Relaxed structures from a DFT study of Rh on Ti's site in SrTiO3 (Pm-3m)

They can include metastable forms and reference structures, such as a clean host or a free molecule. Learned potentials proposed many of the starting structures, and made any amorphous part.

A periodic cell (O36RhSr12Ti11, charge +1, net moment 2 μB), relaxed in HSE06 with forces of up to 0.13 eV/Å left:
60
Lattice="3.9067 7.8133 3.9067 3.9067 3.9067 -7.8133 -3.9067 7.8133 -3.9067" pbc="T T T"
O 1.949 7.821 -9.764
Ti 1.966 9.74 -9.745
O 1.949 13.673 -7.905
Sr 3.904 3.919 -7.803
Sr 0.017 7.81 -7.805
Sr 3.903 7.811 -7.804
O 1.937 9.759 -7.812
Sr 0.002 11.733 -7.826
Ti -1.95 9.765 -5.96
O 3.889 5.846 -5.862
O 0.014 5.871 -5.858
Ti 1.917 5.863 -5.858
O 1.953 7.819 -5.855
O 5.857 7.832 -5.861
O 3.905 9.781 -5.867
O 1.951 11.738 -5.887
O 0.01 13.665 -5.88
O 3.899 13.675 -5.893
Ti 5.858 13.673 -5.86
O 1.94 15.617 -5.894
O 3.892 17.569 -5.856
O -1.94 7.822 -5.827
O -0.01 9.774 -5.84
Ti 1.951 9.769 -5.85
Ti 1.947 13.673 -5.761
O 1.946 5.845 -3.903
Sr 0.009 7.817 -3.896
Sr 3.895 7.808 -3.918
O 1.96 9.781 -3.911
O 5.859 9.775 -3.91
Sr -0.004 11.706 -3.894
Sr 3.907 11.714 -3.899
O 1.958 13.691 -3.921
O 5.84 13.669 -3.911
O 1.947 17.562 -3.894
O -1.95 9.766 -3.816
Ti 1.953 5.856 -1.963
O -1.951 7.794 -1.953
O 1.953 7.806 -1.959
Rh -1.954 9.766 -1.954
O 0.016 9.78 -1.952
Ti 1.988 9.762 -1.956
O 3.891 9.755 -1.956
Ti 5.889 9.767 -2.012
O 1.974 11.737 -1.955
O 5.839 11.702 -1.952
O 0.014 13.683 -1.958
O 0.007 1.95 -1.921
O 1.955 3.888 -1.927
O 0.001 5.845 -1.947
Ti 1.921 13.671 -1.895
O 1.969 5.866 -0.002
Sr 0.001 7.814 -0.01
Sr 3.887 7.815 -0.008
O 1.973 9.769 0.004
Sr 0.001 11.706 -0.011
Sr 3.903 11.724 -0.008
O 1.953 13.664 0.002
Ti 1.937 5.885 1.931
O 1.957 7.805 1.95

A periodic cell (O36RhSr12Ti11, net moment 1 μB), relaxed in HSE06:
60
Lattice="3.9067 7.8133 3.9067 3.9067 3.9067 -7.8133 -3.9067 7.8133 -3.9067" pbc="T T T"
O 1.954 5.855 -7.811
Sr 0.001 7.814 -7.816
Sr 3.906 7.807 -7.813
O 1.955 9.752 -7.806
Sr 0.002 11.727 -7.816
O 1.948 13.678 -7.815
O 3.908 5.843 -5.863
O 0.013 5.868 -5.857
Ti 1.934 5.863 -5.855
O 1.959 7.813 -5.856
O 5.85 7.859 -5.86
Ti -1.949 9.769 -5.878
O -0.004 9.761 -5.858
Ti 1.955 9.767 -5.864
O 3.898 9.789 -5.855
Ti 5.856 9.753 -5.862
O 1.939 11.719 -5.856
O 3.902 13.669 -5.868
O 1.947 15.632 -5.852
O 5.853 15.624 -5.858
O 3.898 17.57 -5.855
Ti 1.947 13.669 -5.843
O 1.949 1.953 -3.894
O 1.962 5.864 -3.911
Sr -0.004 7.821 -3.904
Sr 3.908 7.804 -3.91
O -1.949 9.761 -3.905
O 1.943 9.761 -3.903
O 5.862 9.784 -3.899
Sr -0.004 11.711 -3.905
Sr 3.908 11.718 -3.908
O 1.956 13.672 -3.92
O 1.966 3.907 -1.958
O 0.007 5.836 -1.959
Ti -1.951 5.872 -1.952
O 3.91 5.864 -1.956
O -1.945 7.767 -1.954
O 1.946 7.812 -1.958
Rh -1.954 9.766 -1.954
O -0.003 9.782 -1.95
Ti 1.971 9.762 -1.959
O 3.893 9.758 -1.957
Ti 5.87 9.766 -1.964
O 1.968 11.725 -1.969
O 0.008 13.682 -1.959
O 1.958 15.62 -1.961
O 0.003 1.956 -1.946
Ti 1.95 5.859 -1.95
O 5.844 11.714 -1.939
Ti 1.942 13.673 -1.943
Sr 0 0.008 0.001
O 1.95 5.874 -0.008
Sr -0.001 7.818 -0.001
Sr 3.903 7.811 0.001
O 1.951 9.77 -0.003
Sr -0.002 11.71 -0.001
Sr 3.903 11.72 0.001
O 1.95 13.655 -0.008
O 1.959 7.815 1.951
Ti 1.952 9.766 1.953

A periodic cell (O36RhSr12Ti11, charge -1), relaxed in HSE06 with forces of up to 0.24 eV/Å left:
60
Lattice="3.9067 7.8133 3.9067 3.9067 3.9067 -7.8133 -3.9067 7.8133 -3.9067" pbc="T T T"
Rh 1.951 13.668 -9.767
Sr 0.002 7.812 -7.815
O 1.964 9.753 -7.81
Sr 0.006 11.73 -7.821
O 1.941 13.676 -7.762
O 0.004 5.872 -5.861
Ti 1.98 5.864 -5.855
O 3.853 5.852 -5.856
O 1.947 7.819 -5.857
O 5.859 7.866 -5.856
O 0.009 9.771 -5.882
Ti 1.954 9.767 -5.863
O 3.902 9.784 -5.864
Ti 1.947 13.667 -5.89
O 3.909 13.67 -5.855
O 5.855 15.621 -5.86
O 3.895 17.567 -5.855
Ti -1.948 9.771 -5.831
O 1.948 11.713 -5.847
O 1.946 15.629 -5.839
O -1.942 9.765 -3.958
O 1.948 1.961 -3.901
O 1.937 5.872 -3.899
Sr -3.896 7.822 -3.898
Sr -0.013 7.821 -3.902
Sr 3.915 7.802 -3.912
O 1.969 9.755 -3.915
O 5.86 9.783 -3.897
Sr -0.01 11.709 -3.902
Sr 3.908 11.721 -3.905
O 1.956 13.665 -3.912
O 5.851 13.67 -3.91
O 1.958 3.914 -1.967
Ti -1.957 5.88 -1.957
Ti 1.951 5.859 -1.952
O -1.953 7.756 -1.956
O 1.958 7.807 -1.958
O 0.051 9.776 -1.96
Ti 1.923 9.761 -1.958
O 3.901 9.754 -1.955
O 1.975 11.722 -1.968
O 0.01 13.684 -1.959
Ti 1.965 13.673 -1.965
O 1.96 15.625 -1.976
O 0.003 5.842 -1.948
O 3.898 5.855 -1.931
Ti 5.847 9.766 -1.942
O 5.836 11.717 -1.942
Sr 0.008 3.895 0.008
O 1.942 5.873 -0.004
Sr -0.008 7.825 -0.009
Sr 3.902 7.814 0.001
O 1.963 9.768 0.003
Sr -0.008 11.709 -0.008
Sr 3.902 11.72 -0.002
O 1.951 13.655 -0.01
O 3.905 9.769 1.949
Ti 1.955 5.836 1.955
O 1.957 7.815 1.956
Ti 1.952 9.766 1.953

A periodic cell (O36RhSr12Ti11, charge +3, net moment 4 μB), relaxed in HSE06 with forces of up to 0.13 eV/Å left:
60
Lattice="3.9067 7.8133 3.9067 3.9067 3.9067 -7.8133 -3.9067 7.8133 -3.9067" pbc="T T T"
O 0.001 9.769 -9.769
O 1.95 15.591 -9.769
O 1.955 13.671 -7.87
O 1.963 5.86 -7.812
Sr 0.003 7.812 -7.807
O -1.954 9.76 -7.803
O 1.951 9.768 -7.818
Sr 0.008 11.723 -7.808
Sr 3.898 11.718 -7.816
Sr 3.902 15.609 -7.814
Ti -1.957 9.759 -5.954
O 1.971 3.907 -5.855
O 0.01 5.852 -5.859
Ti 1.853 5.852 -5.865
O 3.968 5.859 -5.861
O 1.97 7.805 -5.855
O -0.006 9.761 -5.852
Ti 1.944 9.768 -5.856
O 3.91 9.764 -5.855
Ti 5.837 9.834 -5.878
O 1.952 11.726 -5.872
O 3.908 13.673 -5.866
Ti 5.858 13.673 -5.86
O 1.952 15.627 -5.877
O -1.953 7.812 -5.844
Ti 1.954 13.679 -5.766
Sr 0.005 3.903 -3.899
O 1.964 5.858 -3.913
Sr -0.003 7.819 -3.9
Sr 3.908 7.807 -3.914
O -1.956 9.768 -3.851
O 1.942 9.767 -3.901
O 5.863 9.766 -3.907
Sr -0.01 11.716 -3.913
Sr 3.9 11.722 -3.914
O 1.952 13.679 -3.917
O -1.952 3.918 -1.952
O -0.004 5.862 -1.96
Ti 1.96 5.857 -1.957
O 3.912 5.864 -1.962
O -1.951 7.848 -1.952
O 1.936 7.821 -1.96
Rh -1.954 9.766 -1.954
O -0.063 9.766 -1.953
O 3.896 9.773 -1.955
Ti 5.917 9.764 -2.007
O 1.934 11.719 -1.959
O -0.002 13.67 -1.951
O -0.002 1.952 -1.948
O 1.954 3.9 -1.942
Ti -1.933 5.791 -1.935
Ti 2.052 9.774 -1.949
Ti 1.893 13.674 -1.9
Sr 0.003 0.016 0
Sr 0.006 3.908 0.003
O 1.955 5.858 0.003
Sr 3.901 7.813 -0.007
O 1.943 9.765 -0.002
O 1.949 13.673 -0.001
O 1.951 7.801 1.951

A periodic cell (O36RhSr12Ti11, charge +3), relaxed in DD-RSH-CAM with forces of up to 0.14 eV/Å left:
60
Lattice="3.9067 7.8133 3.9067 3.9067 3.9067 -7.8133 -3.9067 7.8133 -3.9067" pbc="T T T"
O 1.95 7.829 -9.764
Ti 1.964 9.672 -9.754
O 0.013 9.794 -9.772
Rh 1.95 13.675 -9.764
O 1.952 13.674 -7.894
O 1.971 5.858 -7.817
Sr -0.008 7.814 -7.793
Sr 3.897 7.831 -7.818
O -1.949 9.761 -7.807
O 1.945 9.794 -7.827
Sr -0.022 11.711 -7.781
Sr 3.91 11.703 -7.803
Sr 3.913 15.621 -7.797
Ti -1.955 9.764 -5.964
O 0.009 5.856 -5.855
Ti 1.843 5.855 -5.86
O 3.988 5.854 -5.861
O 1.964 7.809 -5.878
O 3.917 9.744 -5.852
Ti 1.948 9.765 -5.855
O 1.967 11.722 -5.869
O 0.019 13.677 -5.883
O 3.91 13.672 -5.878
Ti 5.857 13.673 -5.858
O 1.976 15.63 -5.877
O -0.016 9.76 -5.833
Ti 1.95 13.677 -5.752
Sr 0.017 3.908 -3.91
O -1.961 5.88 -3.896
O 1.979 5.859 -3.928
Sr 0.026 7.812 -3.923
Sr 3.875 7.82 -3.885
O 5.863 9.74 -3.921
O 1.925 9.767 -3.891
Sr 0.013 11.719 -3.933
Sr 3.885 11.719 -3.901
Sr 7.794 11.724 -3.918
O 1.947 13.677 -3.917
O -1.963 9.769 -3.827
O 1.95 3.901 -1.954
O -0.009 5.876 -1.959
Ti 1.951 5.859 -1.954
O -1.938 7.9 -1.959
Ti 2.057 9.768 -1.951
O 3.899 9.769 -1.958
Ti 5.91 9.766 -2.004
O -1.954 11.634 -1.964
O 5.873 11.715 -1.975
O -0.003 1.956 -1.941
O 1.951 7.817 -1.949
O -0.082 9.76 -1.945
O 1.946 11.722 -1.947
O -0.012 13.65 -1.947
Ti 1.893 13.673 -1.895
O 1.944 15.622 -1.944
O 1.958 5.838 0.01
Sr 3.91 7.812 -0.016
O 1.939 9.767 0.001
Ti 1.939 5.956 1.94
O 1.952 7.798 1.953

A periodic cell (O36RhSr12Ti11, charge +3, net moment 4 μB), relaxed in DD-RSH-CAM with forces of up to 0.12 eV/Å left:
60
Lattice="3.9067 7.8133 3.9067 3.9067 3.9067 -7.8133 -3.9067 7.8133 -3.9067" pbc="T T T"
O 1.959 7.804 -9.755
O 1.958 15.624 -9.756
Rh 1.953 13.709 -9.726
O 1.962 9.854 -7.873
O 1.987 5.842 -7.816
Sr 3.866 7.847 -7.815
Sr -0.031 11.726 -7.753
Sr 3.937 11.709 -7.765
O 1.948 13.704 -7.825
Sr 3.892 15.594 -7.809
Ti -1.963 9.752 -6.016
O 1.992 3.911 -5.87
Ti 1.844 5.837 -5.877
O 0.018 5.851 -5.855
O 4.026 5.868 -5.864
O 1.98 7.804 -5.885
O 0.007 9.751 -5.889
O 3.906 9.773 -5.863
Ti 5.809 9.796 -5.892
O 5.85 11.699 -5.857
O 1.95 15.64 -5.854
O 3.912 17.564 -5.883
O -1.945 7.835 -5.806
Ti 1.925 9.79 -5.836
O 1.949 11.729 -5.838
Ti 1.956 13.688 -5.779
O 3.911 13.673 -5.844
Sr 0.108 7.772 -3.958
Sr 7.719 11.687 -3.965
O 1.952 1.967 -3.912
O 1.985 5.835 -3.913
O -1.953 5.896 -3.891
Sr 3.905 7.808 -3.898
O 1.922 9.767 -3.902
O 5.857 9.771 -3.906
Sr 3.885 11.725 -3.914
Sr 0.044 11.773 -3.928
O 1.951 13.702 -3.906
Sr 3.904 15.602 -3.898
O -1.944 9.752 -3.85
Ti -1.927 5.711 -1.951
O -0.001 5.831 -1.979
O 1.922 7.818 -1.959
O -1.953 7.876 -1.967
O 3.887 9.78 -1.955
Ti 5.942 9.757 -2.028
O 1.963 3.858 -1.863
Ti 1.957 5.872 -1.946
O 3.902 5.861 -1.937
O -0.118 9.773 -1.948
Ti 2.075 9.77 -1.945
O 1.92 11.726 -1.937
O 0.005 13.693 -1.946
Ti 1.878 13.677 -1.896
O 1.942 5.876 0.009
Sr 3.896 7.799 -0.022
O 1.917 9.757 -0.007
Sr 3.921 11.711 -0.017
O 3.901 9.748 1.928
Ti 1.955 9.728 1.95

A periodic cell (O36RhSr12Ti11, charge +2, net moment 3 μB), relaxed in DD-RSH-CAM with forces of up to 0.20 eV/Å left:
60
Lattice="3.9067 7.8133 3.9067 3.9067 3.9067 -7.8133 -3.9067 7.8133 -3.9067" pbc="T T T"
O 1.953 7.825 -9.764
O 0.003 9.774 -9.769
O 1.95 15.573 -9.766
O 1.951 13.672 -7.878
O 1.961 5.858 -7.815
Sr -0.001 7.813 -7.803
O -1.953 9.759 -7.805
O 1.951 9.775 -7.823
Sr 0.001 11.724 -7.803
Sr 3.901 11.715 -7.817
Sr 3.905 15.611 -7.813
Ti -1.956 9.764 -5.955
O 1.969 3.905 -5.863
O 0.009 5.854 -5.857
Ti 1.856 5.858 -5.862
O 3.976 5.857 -5.862
O 1.966 7.804 -5.864
O -0.007 9.761 -5.852
Ti 1.946 9.766 -5.854
O 3.915 9.761 -5.854
Ti 5.841 9.84 -5.878
O 1.955 11.728 -5.87
O 0.006 13.678 -5.869
O 3.908 13.672 -5.868
Ti 5.859 13.673 -5.86
O 1.958 15.627 -5.877
O -1.959 7.812 -5.844
Ti 1.953 13.674 -5.766
Sr 0.009 3.905 -3.906
O -1.958 5.866 -3.903
O 1.965 5.857 -3.914
Sr 0.007 7.819 -3.906
Sr 3.897 7.807 -3.908
O 1.94 9.769 -3.9
O 5.864 9.76 -3.91
Sr -0.003 11.714 -3.918
Sr 3.895 11.72 -3.908
O 1.951 13.68 -3.916
O -1.952 9.767 -3.842
O -0.009 5.864 -1.96
Ti 1.958 5.859 -1.96
O -1.951 7.866 -1.955
Rh -1.954 9.766 -1.954
O -0.07 9.768 -1.952
Ti 2.049 9.767 -1.952
O 3.897 9.772 -1.957
Ti 5.91 9.767 -2.004
O 1.937 11.72 -1.951
O -0.004 13.665 -1.952
O -0.002 1.953 -1.946
O 1.951 3.898 -1.944
Ti -1.937 5.785 -1.936
O 1.94 7.822 -1.95
Ti 1.901 13.672 -1.904
Sr 0 0.015 0
Sr 0.004 3.91 0.003
O 1.955 5.85 0.009
Sr 3.905 7.812 -0.011
O 1.945 9.768 0.001
O 1.952 7.8 1.95

A periodic cell (O36RhSr12Ti11, charge +1, net moment 2 μB), relaxed in DD-RSH-CAM with forces of up to 0.19 eV/Å left:
60
Lattice="3.9067 7.8133 3.9067 3.9067 3.9067 -7.8133 -3.9067 7.8133 -3.9067" pbc="T T T"
O 1.949 7.824 -9.763
Ti 1.965 9.747 -9.738
O 1.95 13.673 -7.924
Sr 3.898 3.924 -7.806
Sr 0.022 7.809 -7.802
Sr 3.901 7.81 -7.806
O 1.941 9.755 -7.81
Sr 0.007 11.727 -7.825
Ti -1.955 9.765 -5.966
O 3.894 5.846 -5.861
O 0.013 5.866 -5.854
Ti 1.916 5.862 -5.861
O 1.951 7.817 -5.85
O 3.907 9.78 -5.872
O 1.953 11.737 -5.887
O 0.013 13.669 -5.888
O 3.901 13.676 -5.896
Ti 5.858 13.672 -5.86
O 1.947 15.617 -5.899
O 3.891 17.568 -5.863
O -1.947 7.822 -5.822
O -0.014 9.77 -5.832
Ti 1.948 9.77 -5.849
Ti 1.952 13.673 -5.755
O 1.947 5.844 -3.904
Sr 0.009 7.811 -3.896
Sr 3.896 7.813 -3.918
O 1.959 9.782 -3.91
O 5.863 9.777 -3.911
Sr -0.01 11.712 -3.897
Sr 3.912 11.716 -3.896
O 1.958 13.69 -3.924
O 5.838 13.672 -3.913
O 1.948 17.562 -3.89
O -1.951 9.766 -3.797
Ti 1.956 5.855 -1.965
O -1.953 7.802 -1.954
O 1.954 7.808 -1.964
Rh -1.954 9.766 -1.954
O 0.011 9.78 -1.953
Ti 1.988 9.762 -1.952
O 3.893 9.759 -1.96
Ti 5.886 9.766 -2.018
O 1.967 11.736 -1.96
O 0.015 13.684 -1.951
O 0.005 1.95 -1.918
O 1.953 3.889 -1.926
O -0.001 5.845 -1.942
O 5.846 11.703 -1.948
Ti 1.925 13.673 -1.889
O 1.965 5.87 -0.004
Sr 0.004 7.814 -0.008
Sr 3.882 7.817 -0.012
O 1.974 9.768 0.005
Sr 0.006 11.702 -0.008
Sr 3.9 11.722 -0.011
O 1.949 13.662 0.004
Ti 1.939 5.878 1.925
O 1.956 7.802 1.949
O 1.952 3.917 1.953

A periodic cell (O36RhSr12Ti11, net moment 1 μB), relaxed in DD-RSH-CAM with forces of up to 0.12 eV/Å left:
60
Lattice="3.9067 7.8133 3.9067 3.9067 3.9067 -7.8133 -3.9067 7.8133 -3.9067" pbc="T T T"
O 1.954 5.856 -7.81
Sr 0.002 7.813 -7.816
O 1.955 9.752 -7.806
Sr 0.006 11.73 -7.819
O 1.948 13.677 -7.818
O 3.911 5.845 -5.863
O 0.011 5.866 -5.857
Ti 1.932 5.863 -5.855
O 1.96 7.812 -5.856
O 5.851 7.862 -5.86
Ti -1.949 9.769 -5.88
O -0.005 9.761 -5.859
Ti 1.954 9.767 -5.864
O 3.898 9.788 -5.856
Ti 5.855 9.758 -5.863
O 1.94 11.72 -5.857
O 3.902 13.669 -5.866
O 1.948 15.631 -5.855
O 5.854 15.622 -5.858
O 3.898 17.57 -5.855
Ti 1.948 13.669 -5.841
O 1.95 1.952 -3.896
O 1.961 5.863 -3.912
Sr -0.007 7.823 -3.901
Sr 3.912 7.802 -3.913
O -1.949 9.762 -3.902
O 1.944 9.762 -3.902
O 5.862 9.784 -3.899
Sr -0.008 11.708 -3.902
Sr 3.909 11.718 -3.909
O 1.955 13.674 -3.918
O 1.965 3.906 -1.957
O 0.007 5.837 -1.958
Ti -1.951 5.868 -1.951
Ti 1.95 5.859 -1.95
O 3.91 5.865 -1.955
O -1.945 7.764 -1.954
O 1.945 7.813 -1.958
Rh -1.954 9.766 -1.954
O -0.006 9.781 -1.951
Ti 1.973 9.762 -1.958
O 3.894 9.759 -1.957
Ti 5.87 9.766 -1.965
O 1.964 11.724 -1.967
O 0.007 13.682 -1.959
O 1.957 15.621 -1.959
O 0.004 1.956 -1.947
O 5.848 11.715 -1.94
Ti 1.941 13.673 -1.942
Sr 0.004 0.011 0.005
Sr 0.003 3.898 0.004
O 1.95 5.874 -0.008
Sr -0.004 7.82 -0.004
Sr 3.902 7.811 0.001
O 1.952 9.77 -0.004
Sr -0.005 11.707 -0.005
Sr 3.902 11.72 0.002
O 1.95 13.655 -0.008
O 1.959 7.817 1.951
Ti 1.952 9.766 1.953

A periodic cell (O36RhSr12Ti11, charge -1), relaxed in DD-RSH-CAM:
60
Lattice="3.9067 7.8133 3.9067 3.9067 3.9067 -7.8133 -3.9067 7.8133 -3.9067" pbc="T T T"
Sr 0.008 11.729 -11.71
Sr 3.915 7.804 -7.804
O 1.959 9.753 -7.809
Sr 0.007 11.727 -7.826
O 1.941 13.673 -7.752
O -0.004 5.87 -5.858
Ti 1.971 5.863 -5.856
O 3.844 5.853 -5.856
O 1.947 7.818 -5.859
O 5.858 7.877 -5.857
O 0.008 9.771 -5.877
Ti 1.955 9.766 -5.862
O 3.902 9.783 -5.864
O 1.946 11.713 -5.85
Ti 1.948 13.668 -5.879
O 3.908 13.669 -5.859
Ti 5.859 13.673 -5.86
O 5.854 15.618 -5.861
O 3.899 17.569 -5.857
Ti -1.95 9.77 -5.842
O 1.947 15.628 -5.846
O -1.943 9.766 -3.969
O 1.95 1.96 -3.91
O 1.942 5.869 -3.899
Sr -0.011 7.821 -3.898
Sr 3.917 7.805 -3.916
O 1.964 9.757 -3.915
O 5.86 9.781 -3.899
Sr -0.009 11.711 -3.894
Sr 3.908 11.72 -3.906
O 1.957 13.666 -3.904
O 5.85 13.673 -3.909
Sr 3.904 15.625 -3.91
O 1.96 3.913 -1.963
O 0.004 5.842 -1.951
Ti -1.956 5.874 -1.955
Ti 1.95 5.859 -1.952
O -1.953 7.75 -1.958
O 1.959 7.807 -1.955
Rh -1.954 9.767 -1.954
O 0.061 9.773 -1.957
Ti 1.934 9.761 -1.958
O 3.909 9.755 -1.955
O 1.973 11.721 -1.963
O 0.007 13.684 -1.957
Ti 1.961 13.672 -1.963
O 1.959 15.624 -1.967
O 3.898 5.855 -1.937
Ti 5.85 9.765 -1.945
O 5.839 11.718 -1.944
O 1.946 5.872 -0.005
Sr -0.011 7.82 -0.01
Sr 3.908 7.814 0.003
O 1.961 9.766 0.002
Sr -0.011 11.71 -0.011
Sr 3.904 11.718 -0.001
O 1.952 13.658 -0.008
Ti 1.954 5.846 1.955
O 1.957 7.822 1.953
O 3.904 9.77 1.951

A periodic cell (O36RhSr12Ti11, charge +3, net moment 4 μB), relaxed in DD-RSH-CAM with forces of up to 0.16 eV/Å left:
60
Lattice="3.9067 7.8133 3.9067 3.9067 3.9067 -7.8133 -3.9067 7.8133 -3.9067" pbc="T T T"
O 1.956 7.828 -9.76
O 1.918 11.714 -9.798
O 1.95 15.618 -9.756
O 1.95 13.635 -7.892
Sr 3.901 3.919 -7.813
O 1.965 5.893 -7.798
O -1.948 9.758 -7.798
O 1.947 9.767 -7.82
Sr -0.002 11.73 -7.844
Sr 3.886 15.625 -7.798
Ti -1.942 9.762 -5.971
Ti 1.927 9.761 -5.991
O 1.987 3.916 -5.864
O 0.021 5.84 -5.857
O 3.993 5.874 -5.861
O -0.012 9.761 -5.863
O 3.911 9.79 -5.88
Ti 5.802 9.823 -5.887
O 3.907 13.663 -5.857
O 1.958 15.614 -5.9
O 3.899 17.557 -5.871
Ti 1.849 5.853 -5.828
O -1.954 7.805 -5.823
O 1.967 7.843 -5.773
O 1.944 11.701 -5.801
O 5.869 11.716 -5.84
Ti 1.962 13.677 -5.759
Ti 5.871 13.68 -5.79
Sr 0.039 3.906 -3.872
O 1.969 5.822 -3.908
Sr -0.039 7.781 -3.919
Sr 3.952 7.784 -3.918
O 1.928 9.776 -3.886
O 5.846 9.774 -3.902
Sr 3.935 11.739 -3.909
Sr -0.062 11.76 -3.926
O 1.952 13.711 -3.919
Sr 3.89 15.616 -3.924
O -1.939 9.769 -3.815
O 1.912 11.674 -2.058
Ti -1.919 5.808 -1.995
O -0.009 5.86 -1.964
Ti 1.973 5.857 -1.97
O 3.908 5.873 -1.964
O 1.917 7.869 -2.037
Rh -1.947 9.762 -1.958
Ti 5.93 9.765 -2.023
O 0.012 13.673 -1.954
O 0.002 1.954 -1.935
O 1.948 3.906 -1.921
O -0.109 9.755 -1.936
O 3.907 9.778 -1.917
Ti 1.866 13.674 -1.927
Ti 2.09 9.764 -1.817
Sr 0.026 3.902 -0.006
O 1.963 5.904 -0.006
Sr 0.003 7.806 0
Sr 3.924 7.802 0.025
O 1.939 9.773 0.009
O 1.957 13.614 -0.02
